Computed values

V₂MgO₆ [C2/m], biaxially strained by -2.4% in the (010) plane by HSE06 -> unit-cell parameter a 9.720 angstrom, unit cell dimension b 3.528 angstrom, cell length c 6.766 angstrom, ρ 3.215 g/cc, nearest-neighbor distance averaged over all atoms 1.717 angstrom, minimum distance from V to its nearest neighbors 1.608 angstrom; vs lab value: V2MgO6 (C2/m): a = 9.28, b = 3.501, c = 6.731 Å (powder, X-ray diffraction, on the paper's own axes)
Ga₆PtNiCo₄ [I4/mmm], under 5 GPa pressure by r2SCAN -> unit-cell parameter a 3.858 angstrom, cell length c 19.16 angstrom, ρ 10.57 g/cc, nearest-neighbor distance averaged over all atoms 2.472 angstrom, minimum distance from Ga to its nearest neighbors 2.443 angstrom, longest Ga bond length in the first coordination shell 3.022 angstrom
AlInSc₂N₄ [P4mm] by r2SCAN -> unit-cell parameter a 3.172 angstrom, cell length c 8.840 angstrom, ρ 5.372 g/cc, nearest-neighbor distance averaged over all atoms 2.128 angstrom
Na2MgZrSe4 [P2/m], +0.5% biaxial strain in the (010) plane by r2SCAN -> unit-cell parameter a 6.854 angstrom, unit cell dimension b 3.926 angstrom, cell length c 7.271 angstrom, ρ 4.265 g/cc, nearest-neighbor distance averaged over all atoms 2.775 angstrom, minimum distance from Se to its nearest neighbors 2.694 angstrom